At the r²SCAN level, LiF (R3m) shows a static permittivity of 4. In experiments on LiF (Fm-3m), the static permittivity is 9.01 (tabulated). At the PBEsol level, GeSb (Fm-3m) (wavelength: 532, thickness: 10) shows a yellowness b* of 0.00, a chroma C* of 0.00, a share of sunlight that a flat surface absorbs of 7 %, a transmittance of daylight through a film 10 nm thick of 16 %, a width of the hyperbolic range of photon energy of 0.00 eV and a contrast of the reflectance between polarisations at 532 nm of 0 points. At the r²SCAN level, In2TiF6 (P6_3mc) shows an energy of formation of -2.9 eV per atom. According to r²SCAN+rVV10, CaNiBN (P4/nmm) has an energy of formation of -1.0 eV per atom.